Computed values

At the DFT (r2SCAN) level, triclinic Na$_{2}$TlFe$_{3}$O$_{6}$ in P1, #1 shows a maximum local magnetic moment of 3.55 μ_B, a net magnetization of 0.00 T and an energetic preference for ferromagnetism over the lowest-lying alternative ordering of -364 meV per magnetic atom.
At the DFT (r2SCAN) level, Ce3Pd4Si4 in Immm (remark: the magnetic order is undecided) shows a maximum local magnetic moment of 0.89 μ_B, a net magnetization of 0.00 T and a magnitude of the spin polarization at the Fermi level of 0.0 %.
According to DFT (r2SCAN), monoclinic copper ferrite in Cm, #8 has a maximum local magnetic moment of 3.81 μ_B, a net magnetization of 0.16 T, a magnitude of the spin polarization at the Fermi level of 100 % and an energetic preference for ferromagnetism over the lowest-lying alternative ordering of -161.9 meV per magnetic atom. Experimentally, CuFe2O4 (tetragonal spinel, I41/amd) has a saturation magnetisation of 0.17 T (298 K, slow cooled).
At the DFT (r2SCAN) level, orthorhombic NbNiAl in Cmcm, #63 (remark: the magnetic order is undecided) shows a maximum local magnetic moment of 0.38 μ_B, a net magnetization of 0.23 T, a magnitude of the spin polarization at the Fermi level of 15 % and an energetic preference for ferromagnetism over the lowest-lying alternative ordering of 0.0 meV per magnetic atom.
At the DFT (r2SCAN) level, hexagonal PuPtAs in P6$_{3}$/mmc, #194 shows a maximum local magnetic moment of 4.99 μ_B, a net magnetization of 0.00 T, a magnitude of the spin polarization at the Fermi level of 0.0 % and an energetic preference for ferromagnetism over the lowest-lying alternative ordering of -17 meV per magnetic atom.
According to r2SCAN+rVV10, Eu2AgAlSn2 in P3m1 (remark: the magnetic order is undecided) has a maximum local magnetic moment of 6.83 μ_B, a net magnetization of 1.08 T, a magnitude of the spin polarization at the Fermi level of 71 % and an energetic preference for ferromagnetism over the lowest-lying alternative ordering of 1 meV per magnetic atom.
At the DFT (r2SCAN) level, Li3Co4O8 in P-3m1 (remark: the magnetic order is undecided) shows a maximum local magnetic moment of 0.32 μ_B, a net magnetization of 0.00 T, a magnitude of the spin polarization at the Fermi level of 0.0 % and an energetic preference for ferromagnetism over the lowest-lying alternative ordering of -3 meV per magnetic atom.
According to DFT (r2SCAN), tetragonal Mn$_{5}$Fe$_{2}$S$_{8}$ in P$\bar{4}$2m, #111 has a maximum local magnetic moment of 4.16 μ_B, a net magnetization of 0.55 T and an energetic preference for ferromagnetism over the lowest-lying alternative ordering of -309.8 meV per magnetic atom.
According to DFT (r2SCAN), monoclinic Fe$_{2}$InCrS$_{6}$ in C2/c, #15 has a maximum local magnetic moment of 3.44 μ_B, a net magnetization of 0.00 T and an energetic preference for ferromagnetism over the lowest-lying alternative ordering of -187 meV per magnetic atom.
According to DFT (r2SCAN), rhombohedral NiMnS$_{2}$ in R$\bar{3}$m, #166 has a maximum local magnetic moment of 4.47 μ_B and a net magnetization of 1.26 T.
At the DFT (r2SCAN) level, orthorhombic NbCoB$_{2}$ in Pnma, #62 shows a maximum local magnetic moment of 1.12 μ_B, a net magnetization of 0.00 T, a magnitude of the spin polarization at the Fermi level of 0.0 % and an energetic preference for ferromagnetism over the lowest-lying alternative ordering of -18 meV per magnetic atom.
According to DFT (r2SCAN), orthorhombic CuZnGeO$_{4}$ in Pccm, #49 has a maximum local magnetic moment of 0.66 μ_B, a net magnetization of 0.00 T and an energetic preference for ferromagnetism over the lowest-lying alternative ordering of -18 meV per magnetic atom.
According to r2SCAN+U, monoclinic CuFeCl$_{6}$ in P2/c, #13 has a maximum local magnetic moment of 3.85 μ_B, a net magnetization of 0.00 T and an energetic preference for ferromagnetism over the lowest-lying alternative ordering of -2 meV per magnetic atom.
At the DFT (r2SCAN) level, monoclinic Li$_{2}$Mn$_{2}$Hg$_{13}$O$_{3}$ in Pm, #6 shows a maximum local magnetic moment of 3.88 μ_B, a net magnetization of 0.01 T, a magnitude of the spin polarization at the Fermi level of 16 % and an energetic preference for ferromagnetism over the lowest-lying alternative ordering of -97 meV per magnetic atom.
According to DFT (r2SCAN), orthorhombic RbMn$_{2}$AsPo in Cmcm, #63 has a maximum local magnetic moment of 4.08 μ_B, a net magnetization of 0.00 T and an energetic preference for ferromagnetism over the lowest-lying alternative ordering of -361 meV per magnetic atom.
At the r2SCAN+U+rVV10 level, triclinic NaAg$_{4}$Mn$_{2}$Cl$_{12}$ in P$\bar{1}$, #2 shows a maximum local magnetic moment of 4.45 μ_B, a net magnetization of 0.03 T and an energetic preference for ferromagnetism over the lowest-lying alternative ordering of -5 meV per magnetic atom.
According to hybrid DFT (HSE06), Sr2Fe2O5 in Cmmm has a maximum local magnetic moment of 3.78 μ_B, a net magnetization of 0.00 T and an energetic preference for ferromagnetism over the lowest-lying alternative ordering of -291 meV per magnetic atom. Experimentally, Sr2Fe2O5 (Pnma) has an ordered moment of 4.5 μB (for Fe, 77 K).
According to r2SCAN+U, rhombohedral MnCr$_{2}$O$_{7}$ in R$\bar{3}$, #148 has a maximum local magnetic moment of 4.04 μ_B, a net magnetization of 0.00 T and an energetic preference for ferromagnetism over the lowest-lying alternative ordering of -1 meV per magnetic atom.
According to DFT (PBE), cubic Cs$_{2}$CrI$_{6}$ in Fm$\bar{3}$m, #225 has a maximum local magnetic moment of 2.92 μ_B, a net magnetization of 0.00 T, a magnitude of the spin polarization at the Fermi level of 0.0 % and an energetic preference for ferromagnetism over the lowest-lying alternative ordering of -3 meV per magnetic atom.
At the DFT (r2SCAN) level, Ta4Co5Si3 in Amm2 shows a maximum local magnetic moment of 0.14 μ_B, a net magnetization of 0.06 T, a magnitude of the spin polarization at the Fermi level of 5 % and an energetic preference for ferromagnetism over the lowest-lying alternative ordering of 4 meV per magnetic atom.
According to DFT (r2SCAN), orthorhombic lanthanum cobaltite in Pnma, #62 has a maximum local magnetic moment of 2.80 μ_B, a net magnetization of 0.41 T and an energetic preference for ferromagnetism over the lowest-lying alternative ordering of 27 meV per magnetic atom. In the lab, LaCoO3 (phase not stated) shows a saturation moment per atom of 0.14 μB (epitaxial film under tensile strain).
At the r2SCAN+rVV10 level, orthorhombic NaCrCl$_{3}$ in Pnma, #62 shows a maximum local magnetic moment of 3.44 μ_B, a net magnetization of 0.44 T and an energetic preference for ferromagnetism over the lowest-lying alternative ordering of 6 meV per magnetic atom.
According to r2SCAN+U, orthorhombic V$_{2}$SiO$_{4}$ in Pnma, #62 (remark: the magnetic order is undecided) has a maximum local magnetic moment of 2.27 μ_B, a net magnetization of 0.00 T and an energetic preference for ferromagnetism over the lowest-lying alternative ordering of -67 meV per magnetic atom.
At the r2SCAN+U level, cubic Sr$_{2}$FeSiO$_{6}$ in Fm$\bar{3}$m, #225 shows a maximum local magnetic moment of 3.98 μ_B and a net magnetization of 0.42 T.
At the DFT (r2SCAN) level, tetragonal UAu$_{4}$Al$_{4}$ in I4/mmm, #139 shows a maximum local magnetic moment of 2.66 μ_B, a net magnetization of 0.00 T, a magnitude of the spin polarization at the Fermi level of 0.0 % and an energetic preference for ferromagnetism over the lowest-lying alternative ordering of -4 meV per magnetic atom.
According to r2SCAN+U, rhombohedral Tl$_{3}$Fe$_{5}$O$_{10}$ in R3, #146 has a maximum local magnetic moment of 3.97 μ_B, a net magnetization of 0.25 T and an energetic preference for ferromagnetism over the lowest-lying alternative ordering of -213 meV per magnetic atom.
At the DFT (r2SCAN) level, cubic Nb$_{3}$As$_{7}$ in Im$\bar{3}$m, #229 shows a maximum local magnetic moment of 0.19 μ_B, a net magnetization of 0.08 T, a magnitude of the spin polarization at the Fermi level of 6 % and an energetic preference for ferromagnetism over the lowest-lying alternative ordering of 5 meV per magnetic atom.
According to DFT (r2SCAN), orthorhombic YCo$_{4}$Al in Cmmm, #65 has a maximum local magnetic moment of 1.85 μ_B, a net magnetization of 0.00 T, a magnitude of the spin polarization at the Fermi level of 0.0 % and an energetic preference for ferromagnetism over the lowest-lying alternative ordering of -26 meV per magnetic atom. Experimentally, YCo4Al (alloy, P6/mmm) has an ordered moment of 1.5 μB (for Co, 2 K, powder neutron diffraction). Experimentally, YCo4Al (alloy, P6/mmm) has a saturation moment per atom of 0.7 μB (4 K, magnetisation to 9 T).
According to DFT (PBE), Al6Pd3Ce in P6/mmm has a maximum local magnetic moment of 0.55 μ_B, a net magnetization of 0.05 T, a magnitude of the spin polarization at the Fermi level of 30 % and an energetic preference for ferromagnetism over the lowest-lying alternative ordering of 1 meV per magnetic atom.
At the DFT (PBE) level, BaFe2OS2 in Pmmn shows a maximum local magnetic moment of 2.58 μ_B, a net magnetization of 0.00 T and an energetic preference for ferromagnetism over the lowest-lying alternative ordering of -229 meV per magnetic atom. When it is measured, the ordered moment is 3.17 μB (for Fe, 1.8 K, neutron powder diffraction).
At the r2SCAN+U level, CrMoF6 in R-3 shows a maximum local magnetic moment of 2.38 μ_B, a net magnetization of 0.00 T and an energetic preference for ferromagnetism over the lowest-lying alternative ordering of -7.8 meV per magnetic atom.
At the DFT (r2SCAN) level, V2W in P-3m1 shows a maximum local magnetic moment of 0.18 μ_B, a net magnetization of 0.10 T, a magnitude of the spin polarization at the Fermi level of 12 % and an energetic preference for ferromagnetism over the lowest-lying alternative ordering of 0.0 meV per magnetic atom.